First-principles data

## N8NbTi7 [Fm-3m, No. 225]
r2SCAN results
volume per atom: 9.7 Å³ per atom

## Ba2PdZn6 [P-3m1, No. 164]
r2SCAN results
volume per atom: 23.2 Å³ per atom

## AgBPdPt [R3m, No. 160]
r2SCAN results
volume per atom: 14.3 Å³ per atom

## CsGeKSe3 [C2/m, No. 12]
r2SCAN+rVV10 results
volume per atom: 33.9 Å³ per atom

## IrNi2Ru [I-4m2, No. 119]
r2SCAN results
volume per atom: 12.2 Å³ per atom

## C5H6BrNO4S [P21/c]
r2SCAN+rVV10 results
volume per atom: 11.2 Å³ per atom
experimental value: volume = 11.81 Å³/atom (185 K, diffraction)

## B2CoTi2 [P4/mbm, No. 127]
r2SCAN results
volume per atom: 10.4 Å³ per atom

## Rb2U2ZrSe6 [C2/m]
r2SCAN+rVV10 results
volume per atom: 32.3 Å³ per atom

## Ga4PtRh [P4/mmm, No. 123]
r2SCAN results
volume per atom: 17.0 Å³ per atom

## CrRh [Cmmm, No. 65]
r2SCAN results
volume per atom: 13.5 Å³ per atom

## MnO5PaRb [Cc, No. 9]
r2SCAN+U results
volume per atom: 17.1 Å³ per atom

## AuBiNa2 [Cmcm, No. 63]
r2SCAN+rVV10 results
volume per atom: 26.0 Å³ per atom

## Br8Li2NaNp [P-1, No. 2]
r2SCAN+rVV10 results
volume per atom: 29.9 Å³ per atom

## CsF6KMo [P-31c, No. 163]
r2SCAN+U results
volume per atom: 22.7 Å³ per atom

## TiIr2Cu [P4/mmm]
r2SCAN results
volume per atom: 13.7 Å³ per atom

## VZn3 [R-3m, No. 166]
r2SCAN results
volume per atom: 13.9 Å³ per atom
experimental value: VZn3 (Pm-3m): volume = 14.24 Å³/atom (diffraction)